At the PBEsol level, Mg₂SiO₄ in #164 (+3% (0001) biaxial strain, out-of-plane dimension fixed) shows a static dielectric constant of 11.0. When unstrained Mg2SiO4 (forsterite, orthorhombic, Pnma) is measured, the static permittivity is 6.2.

At the r²SCAN level, NiCu₃ in #221 shows a density of states within about 0.2 eV of the Fermi level of 0.550 states/eV per atom, a mean Fermi velocity of 4.717 10⁵ m/s, a Drude plasma energy (mean over directions) of 6.233 eV and a resistivity times mean free path, ρλ (mean over directions) of 7.909 10⁻¹⁶ Ω m².

At the HSE06 level, TaGeSe₂ in #187 shows a bulk modulus of 70 GPa.

At the HSE06+BSE level, LiAlS₂ in #122 shows a refractive index at 589 nm with excitons of 2.197.

At the r²SCAN level, CaPdZnGa in #160 shows a resistivity times mean free path, ρλ (in the basal plane) of 9.633 10⁻¹⁶ Ω m² and a resistivity times mean free path, ρλ (along c) of 25.82 10⁻¹⁶ Ω m².

According to MACE-MPA-0 (machine-learned potential), Ti₃ReNi₂ in #123 has a lowest optical phonon at the zone centre (negative if imaginary) of 74.83 cm⁻¹.

At the PBEsol level, R-Nb₂O₅ in #12 (uniaxial strain ε = -1% along [010]) shows an energy relative to the unstrained cell of 1.015 meV/atom and a uniaxial stress, positive in tension of -2.280 GPa.

According to PBEsol, ordered Lu₂Te₀.₅S₂.₅ in #6 has a hole mass (harmonic mean over directions) of 0.469 m_e, a shear modulus (Hill average) of 23.64 GPa, a Young's modulus (Hill average) of 61.10 GPa, a highest zone-centre vibration of the computed cell of 315.5 cm⁻¹, an energy of mixing from Lu2Te3 and Lu2S3 in the P21/m structure of 14.95 meV/atom and a Poisson's ratio (Hill average) of 0.292.

At the HSE06 level, Ti2AuH2 in I4/mmm shows a density of states within about 0.2 eV of the Fermi level of 0.522 states/eV per atom.

At the r²SCAN level, ordered GaP₀.₄As₀.₄Sb₀.₂ in #160 shows a lattice constant a of 4.011 Å, a lattice constant c of 49.23 Å, a density of 4.954 g/cm³, a mean distance to the nearest neighbour of 2.419 Å, a shortest distance from Ga to its first shell of neighbours of 2.349 Å and a longest distance from Ga to its first shell of neighbours of 2.641 Å.

At the r²SCAN level, TiNbAu in #129 (at a pressure of 16 GPa) shows a lowest optical phonon at the zone centre (negative if imaginary) of 90.07 cm⁻¹.

According to revTPSS, NiB in Cmcm has a volume of 7.8 Å³/atom. In experiments on it, the volume is 8.02 Å³/atom (diffraction).

According to rVV10, Al₄SeS₃Cl₄ in #156 has a calculated band gap of 3.43 eV.

According to PBEsol, Y₂TiNbGe₂ in #115 has a formation energy of -0.73 eV/atom.

At the rMS-RPBEl level, Sr₆Ag₃Al₂Sn in #5 (remark: doubtful: it relaxed to a cell whose proportions differ from the given one's by over 8%) shows a density of states within about 0.4 eV of the Fermi level of 0.763 states/eV per atom.

According to SCAN+rVV10, PoAlGaTe₄ in #82 has a volume of 32.1 Å³/atom.